Calculated properties

Within DFT-PBEsol, Ca1 Cu1 Ge1 [P4/nmm] (remark: without LO-TO splitting) is found to have a highest optical phonon frequency at Γ of 222 cm⁻¹. Within hybrid DFT (HSE06), Mg2 Nb1 Zn3 [P4/mmm] is found to have a C33 of 86.90 GPa, a C44 of 56.50 GPa, a Hill-averaged Poisson ratio of 0.285, a longitudinal acoustic velocity (polycrystalline average) of 4.751 km/s, a transverse wave speed c_T in a polycrystalline solid of 2.606 km/s and an elastic Debye temperature θ_D of 336.4 K. MoVFeAl [P4mm] was studied in DFT (r2SCAN) (remark: doubtful), where its net magnetization equals 0.73 μB per atom. As2 Bi1 Cd2 Sb1 Sn2 [C2] (+1.2% uniaxial strain along [100]) was studied in PBE0, where its calculated energy band gap equals 0.56 eV. Ag1 Cd1 Zr1 [P63/mmc] was studied in hybrid DFT (HSE06), where its enthalpy of formation equals -0.09 eV per atom. When CdSe0.25S0.75 (alloy, P63mc) is measured, the refractive index is 2.32 (film, transmission). Cd4 S3 Se1 [Cm] was studied in DFT (r2SCAN), where its minimum optical phonon frequency ω_min at the Γ point (imaginary modes negative) equals 38.07 cm⁻¹, its ⟨ε_∞⟩ equals 5.646 and its directionally averaged long-wavelength refractive index equals 2.376. Within hybrid DFT (HSE06), Mg3 Sc1 [P63/mmc] is found to have a mean atomic volume of 23.0 Å^3/atom. Experiment gives B2 K2 O6 Zr1 (R-3m) a volume of 12.83 Å³/atom (diffraction). Within hybrid DFT (HSE06), B2 K2 O6 Zr1 [R-3m] is found to have a mean atomic volume of 13.1 Å^3/atom. Hg1 Se2 Te2 Zn3 [R3m] was studied in PET-OMat-S (machine-learned potential), where its enthalpy of formation equals -0.44 eV per atom. Within DFT-PBEsol, ZnBe4S2Se3 [Imm2] is found to have a G_VRH of 49.85 GPa, a polycrystalline Young's modulus (Hill) of 124.5 GPa, a Hill-averaged Poisson ratio of 0.249, a longitudinal acoustic velocity (polycrystalline average) of 6.112 km/s and a transverse wave speed c_T in a polycrystalline solid of 3.534 km/s. Ba4Se3Te [I4/mmm] (+1% uniaxial strain along [110]) was studied in DFT-PBEsol, where its calculated energy band gap equals 1.68 eV. Be2 Cd2 S1 Se3 [P3m1] was studied in DFT-PBEsol (remark: doubtful), where its ε(0) equals 9.4. Within DFT-PBEsol, YSc3 [P63/mmc] is found to have an electron-phonon resistivity at 300 K of 58.7 uOhm cm. Within hybrid DFT (HSE06), Cu4 In1 Zr1 [F-43m] is found to have a minimum optical phonon frequency ω_min at the Γ point (imaginary modes negative) of 97.69 cm⁻¹. Within DFT (r2SCAN), Hg1 Pb4 S3 Se2 [I4mm] is found to have a ρ of 7.966 g/cm3, an average nearest-neighbour interatomic distance of 2.856 angstrom, a lattice constant a of 4.242 angstrom, a cell parameter along the c axis of 29.74 angstrom and a mean distance between the mercury site and the 6 closest atoms of 2.932 angstrom. Within hybrid DFT (HSE06), Ag2 Ga3 Li1 O6 [C2/m] is found to have a conduction-band effective mass of 0.42 m_0. Within rSCAN, Ca1 S4 Sr3 [P4/mmm] is found to have an enthalpy of formation of -2.44 eV per atom. Within DFT-PBEsol, BaPtTe [P63/mmc] is found to have an enthalpy of formation of -1.08 eV per atom. Within hybrid DFT (HSE06), Cl6 Ge1 K2 Mg1 [R-3] is found to have a mean atomic volume of 26.4 Å^3/atom. Within EAM (force field), NiAl5 [C2/m] is found to have a mean atomic volume of 15.8 Å^3/atom. Within DFT-PBEsol, CaMgYZn [P4mm] is found to have an electron-phonon resistivity at 300 K of 45.5 uOhm cm. Within r²SCAN+D3(BJ), Pt2 S3 Se3 Zr1 [P3m1] (remark: without LO-TO splitting) is found to have a highest optical phonon frequency at Γ of 334 cm⁻¹. Au2CuSbSe4 [I-42m] (at 1.5 GPa) was studied in MACE-MPA-0 (machine-learned potential), where its mean atomic volume equals 25.7 Å^3/atom. Al2 Co3 Ti1 [P4/mmm] was studied in DFT-PBEsol, where its net magnetization equals 0.07 μB per atom. Ag1 Mg1 Na1 S4 Sn1 [I-4] was studied in MACE-MPA-0 (machine-learned potential), where its enthalpy of formation equals -0.75 eV per atom. Within optB88-vdW, Hf1 Se6 Sn1 Zr1 [P312] (remark: without LO-TO splitting) is found to have a highest optical phonon frequency at Γ of 225 cm⁻¹. Cs5H4F [R-3m] was studied in OFR2, where its mean atomic volume equals 29.6 Å^3/atom. Within r²SCAN+SOC, C1 N1 Nb1 Ti1 [Pmm2] is found to have a mean atomic volume of 10.8 Å^3/atom. Within DFT-PBEsol, Mg8 S1 Se1 Te6 [Pm] (+1% uniaxial strain along [010]) is found to have a minimum optical phonon frequency ω_min at the Γ point (imaginary modes negative) of 39.08 cm⁻¹. Within DFT (r2SCAN), Ba3 O7 Ti2 [Fmm2] (-2.25% uniaxial strain along [010]) is found to have a maximum first-shell bond length around barium of 3.005 angstrom and a ⟨ε_⊥⟩ of 0.947 %. Ti3MoSi2 [Fmm2] was studied in hybrid DFT (HSE06), where its minimum optical phonon frequency ω_min at the Γ point (imaginary modes negative) equals 169.9 cm⁻¹. Within SG4, Be2Cd2Se3Te [Pm] is found to have a hole effective mass m_h* harmonically averaged over directions of 0.263 m_0.